A15 Cr3Ga | SCAN (remark: in its own antiferromagnetic order) | net moment 0.0 μB per atom
rhombohedral CsGeCl3 (R3m, #160), using the r2SCAN-rVV10 relaxed structure | r2SCAN0 | computed band gap 3.3 eV
orthorhombic CsPbBr3 | HSE | static permittivity 31 [expt.: static permittivity 20.5 (MHz dielectric measurement)]
tetragonal LaC2 (I4/mmm) | optB86b-vdW | lattice constant a 3.916 Å | lattice constant c 6.560 Å [expt.: a = 3.94, c = 6.572 Å (body-centred tetragonal)]
PbO-type FeTe | HSE06+D3 (remark: D3 may have made this false) | energy of formation -0.4 eV per atom
full-Heusler Rh2MnSn | B3LYP | spin moment of Rh 0.51 μB | spin moment of Mn 4.18 μB
monoclinic WO2 (P21/c, #14) | revPBE | energy of formation -1.7 eV per atom [expt.: formation enthalpy -563 kJ/mol (298 K)]
Ba4Ru3O10 (Cmce, #64) | revPBE | lattice constant a 5.858 Å | lattice constant b 13.395 Å | lattice constant c 13.386 Å [expt.: a = 5.782, b = 13.279, c = 13.088 Å (300 K, neutron powder diffraction, on the paper's own axes)]
marcasite-type OsP2 | HSE | energy of formation -0.7 eV per atom [expt.: formation enthalpy -33 kcal/mol (298 K)]
fluorite CaF2 | SCAN | energy of formation -4.3 eV per atom [expt.: formation enthalpy -1228 kJ/mol, or -4.2425 eV/atom (fluorite, 298.15 K)]
orthorhombic PdSe2 (Pbca) | HSEsol | highest phonon at Γ with LO-TO splitting 288 cm⁻¹
Heusler Ni2TiGa (Fm-3m) | B3LYP | spin moment of Ni 0.20 μB | spin moment of Ti 0.21 μB
Pb2V2O5(SeO3)2 (P-1, #2) | r²SCAN | volume 14 Å³ per atom [expt.: volume 14.04 Å³/atom (293 K, diffraction)]
body-centered cubic Nb | r2SCAN+rVV10 | lattice constant a 3.293 Å [expt.: a = 3.301 Å (cubic)]
chalcopyrite AgFeSe2 | r2SCAN-L (remark: in its own antiferromagnetic order) | net moment 0.0 μB per atom
trirutile ZnSb2O6 | BLYP | energy of formation -1.3 eV per atom
CsGdZnTe3 (Cmcm, #63) | vdW-DF-cx (remark: in its own antiferromagnetic order) | net moment 0.0 μB per atom
1T-GeI2, using the r2SCAN-rVV10 relaxed structure | HISS | computed band gap 2.9 eV [expt.: band gap 2.59 eV (optical measurement)]
vacancy-ordered double perovskite Rb2TeBr6 (Fm-3m, #225) | B3LYP | computed least direct gap 3.32 eV
Sr2SnS3F2 (Pnma, #62) | GGA-PBE | lattice constant b 19.098 Å | lattice constant c 6.028 Å [expt.: a = 5.936, b = 18.842, c = 5.949 Å (diffraction, on the paper's own axes)]
Pd2HfGa (Fm-3m) | revPBE+D3 | energy of formation -0.7 eV per atom
rock-salt LaTe (Fm-3m) | vdW-DF3-opt2 | volume 33 Å³ per atom [expt.: volume 33.11 Å³/atom (diffraction)]
rutile MgF2, r2SCAN-optimized structure | HSE | computed least direct gap 9.47 eV [expt.: optical gap 11.8 eV (single crystal)]
rock-salt RbF | BLYP (remark: of the electrons alone, at long wavelengths) | refractive index 1.42 | birefringence 0.000 [expt.: refractive index 1.398 (at 589.3 nm, immersion method)]
rock-salt NiO, cell and ions relaxed in r2SCAN+U | HSE (remark: on the structure from r²SCAN+U, of the electrons alone, at long wavelengths) | refractive index 2.26 | birefringence 0.000 [expt.: refractive index 2.33 (298 K, in the visible), size of the birefringence 0.003 (at 590 nm, thin layer, single antiferromagnetic domain below Néel temperature, optic axis [111], approximate)]
hexagonal FeGe (P6/mmm, #191) | BEEF-vdW | spin moment of Fe 1.78 μB [expt.: ordered moment 1.6 μB (single crystal, for Fe, 4.2 K, single-crystal neutron diffraction)]
Ba4B11O20F (Cmc21, #36) | HSE | computed least direct gap 6.67 eV
EuZnGeS4 (Fddd, #70) | HSE06+D3 | energy of formation -1.1 eV per atom
AgPd(IO3)3 (P-1, #2) | RPBE (remark: it relaxed far from the starting structure) | volume 21 Å³ per atom [expt.: volume 15.61 Å³/atom (173 K, diffraction)]
Cs2W3O9(TeO3) (P63, #173) | MS2 | bulk modulus 53 GPa
Cs2CuCl4 (Pnma, #62) | HSE | computed least direct gap 2.70 eV
zinc-blende AlAs | HSE | lattice constant a 5.684 Å [expt.: a = 5.661 Å (zincblende, 298 K)]